Crystal	Symmetry	System	observed	Functional	Remark	Highest phonon wavenumber at q = 0 (without LO–TO splitting) [cm⁻¹]
ordered GaTe0.25Se0.25S0.5	P3m1	-1% uniaxial strain along [1-100]	-	PET-OMAD-S+D3(BJ) (machine-learned potential)	without LO-TO splitting	337
Cs2TlNiF6	Fm-3m	-	-	PET-OMat-S (machine-learned potential)	without LO-TO splitting	362
carbon	-	2D form, +1.6% biaxial strain in its plane	-	DFT-PBEsol	without LO-TO splitting	1497
BiSbSe2Te	R3m	-	highest zone-centre phonon 186.6 cm⁻¹ (5 K, polarised Raman scattering)	PBE+D3(BJ)	without LO-TO splitting	181
SbNbS4	I-4	-	-	DFT-PBEsol	without LO-TO splitting	398
RbLiSe	F-43m	-	-	DFT-r2SCAN	without LO-TO splitting	149
Ir3VO6	R3	-	-	CHGNet 0.3.0 (machine-learned potential)	without LO-TO splitting	662
CrAl2B2	Imm2	-	-	PET-OMat-S (machine-learned potential)	without LO-TO splitting	941
indium bismuthide	Pmmn	-2% biaxial strain in the (001) plane	-	DFT-PBEsol	without LO-TO splitting	133
tetragonal strontium carbide	I4/mmm	-	highest zone-centre phonon 1850 cm⁻¹ (powder)	DFT-r2SCAN	without LO-TO splitting	1907
MoMg	Pm-3m	on the lattice of TiMg	-	DFT-PBEsol	without LO-TO splitting	270
calcium nitride fluoride	P-3m1	-	-	DFT-PBEsol	without LO-TO splitting	520
In5BN6	P31m	-	-	PET-OMat-S+D3(BJ) (machine-learned potential)	without LO-TO splitting	786
chalcopyrite magnesium silicon phosphide	I-42d	-	-	DFT-PBE	without LO-TO splitting	465
MgMn3V4O12	Im-3	-	-	MACE-MPA-0 (machine-learned potential)	without LO-TO splitting	466
Al2PN	P-4m2	at 2 GPa	-	DFT-PBE	without LO-TO splitting	525